Compound, Symmetry, System, Functional, Remark, Result, experiment
ZrTi₅, "P6̄m2, no. 187", -, DFT-PBEsol, -, N(E) within ~0.2 eV of E_F 1.014 states/eV per atom, -
ordered AlP₀.₂₅As₀.₂₅Sb₀.₅, "I4̄, no. 82", -, DFT (LDA), -, V/N 25 Å3/atom, -
B2NAs, P3m1, -, DFT-r2SCAN, -, V/N 10 Å3/atom, -
BAl2PAs2, Imm2, -, DFT-PBE, doubtful, average electron effective mass 0.36 m_e, -
WPCl, -, "sheet, +2% biaxial strain in its plane", DFT-PBE, doubtful, electron affinity χ 5.5 eV, -
B2 ScRu, Pm-3m, -, SCAN, -, V/N 16 Å3/atom, volume = 16.43 Å³/atom (diffraction)
ordered Mg₀.₅Zn₀.₅Cl₂, "P2/m, no. 10", -, PET-OMat-S+D3(BJ) (machine-learned potential), without LO-TO splitting, highest-frequency Γ mode without LO–TO splitting 331 cm⁻¹, -
K₅SrCaP₃, "I4̄m2, no. 119", -, PBE0@PBE, -, calculated energy band gap 1.7 eV, -